Calculated properties

[DD-r2SCANH with spin-orbit coupling] Ba2V4Te3O18 (C2/c, monoclinic), single point on the r2SCAN geometry: calculated minimum direct band gap = 5.20 eV
[DFT (LDA)] CeRu4Sb12 (Im-3, cubic): calculated minimum direct band gap = 0.22 eV; vs measured: optical gap 0.05 eV (filled skutterudite, zero gap from resistivity, optical)
[hybrid DFT (HSE06)] CsSnI3 (Pnma, orthorhombic), cell and ions relaxed in r2SCAN+rVV10 (remark: it relaxed far from the starting structure): calculated minimum direct band gap = 1.06 eV
[rev-vdW-DF2] LaCuOTe (P4/nmm): calculated minimum direct band gap = 1.19 eV; vs measured: band gap 2.31 eV (293 K, optical absorption edge)